Computed values

| crystal | symmetry | system | method | atomic volume [A^3/atom] | experiment |
|---|---|---|---|---|---|
| GaN | #194 | - | DFT-PBE | 10 | GaN (P63mc): volume 11.52 Å³/atom (diffraction) |
| Mg<sub>5</sub>ZnO<sub>6</sub> | #12 | +2% (001) biaxial strain | SevenNet-0 (machine-learned potential) | 10 | - |
| ordered Ga<sub>0.5</sub>Al<sub>0.5</sub>N | #156 | - | DFT-PBEsol | 11 | - |
| Cu<sub>2</sub>PdSn | #11 | -0.5% (001) biaxial strain | PET-OMAD-S (machine-learned potential) | 14 | - |